DFT results

GeTi2C2Sn (space group I-4m2, No. 119) / r2SCAN meta-GGA / average volume per atom 17 Å³/atom
AsOF (space group Cc), at 8 GPa / HSE06+D3 / average volume per atom 13 Å³/atom
ZrHfZn2N4 (space group P2/m, No. 10) / HSE06 hybrid DFT / average volume per atom 11 Å³/atom
Zn5Ir6Al (space group Immm), +2% uniaxial strain along [100] / GGA-PBEsol / average volume per atom 13 Å³/atom
ZrRh4Ga3 (space group R-3m), -1% biaxial strain in the (0001) plane / PET-MAD-S 1.6 (machine-learned potential) / average volume per atom 15 Å³/atom
CuSc2Ge3 (space group P-6m2, No. 187) / r²SCAN+D3(BJ)-ATM / average volume per atom 17 Å³/atom
NaGeSb (space group P63mc, No. 186) / GGA-PBEsol / average volume per atom 27 Å³/atom
GaS (space group R-3m), -1.2% uniaxial strain along [11-20] / HSE06+D3 / average volume per atom 22 Å³/atom [expt.: unstrained GaS (P63/mmc): volume = 21.57 Å³/atom (diffraction)]
Cu2SrO2 (space group I41/amd, No. 141), biaxial ε_∥ = +2%, (100) plane / rigid-ion Morse (force field) / average volume per atom 14 Å³/atom
InScS2 (space group R3m, No. 160), pressure: 3 GPa / HSE06 hybrid DFT / average volume per atom 22 Å³/atom
GaIn2As3 (space group I4/mmm, No. 139) / PET-MAD-S 1.6 (machine-learned potential) / average volume per atom 22 Å³/atom
Bi2Ru (space group Fm-3m, No. 225) / DFT-LDA / average volume per atom 24 Å³/atom
Rb2In2As2O (space group C2/m) / r2SCAN meta-GGA / average volume per atom 28 Å³/atom
spinel Ga2CdO4 (space group Fd-3m, No. 227), pressure: 4 GPa / GGA-PBEsol / average volume per atom 11 Å³/atom
SnZnAsP (space group I212121, No. 24), under uniaxial strain of +1.2% in the [100] direction / GGA-PBEsol / average volume per atom 24 Å³/atom
C5H10N2NiO8 (space group P-1, No. 2), pressure: 4 GPa / DFT-LDA / average volume per atom 8 Å³/atom [expt.: C5H10N2NiO8 (P-1) at ambient pressure: volume = 9.37 Å³/atom (200 K, diffraction)]
Ga2Al2AsSb3 (space group Fmm2), Amm2 order / r2SCAN meta-GGA / average volume per atom 27 Å³/atom
InPd2Hf (space group P4/mmm, No. 123), under uniaxial strain of +0.75% in the [100] direction / GGA-PBEsol / average volume per atom 18 Å³/atom
Hg8SeTe7 (space group Pmm2, No. 25), biaxial ε_∥ = -1.2%, (001) plane / r2SCAN meta-GGA / average volume per atom 35 Å³/atom
Ag2SiTe3 (space group Imm2, No. 44) / HSE06 hybrid DFT / average volume per atom 31 Å³/atom
Pt2HfSSe5 (space group P3m1, No. 156) / r²SCAN+rVV10 / average volume per atom 22 Å³/atom
o-Zr3N4 / GAM / average volume per atom 13 Å³/atom [expt.: Zr3N4 (I-43d): volume = 10.94 Å³/atom (diffraction)]
CuNi3Ca2SiGe (space group P3m1, No. 156) / DFT-LDA / average volume per atom 17 Å³/atom
SnAg2SrS3Se (space group P1, No. 1), under uniaxial strain of +1.5% in the [010] direction / HSE06 hybrid DFT / average volume per atom 25 Å³/atom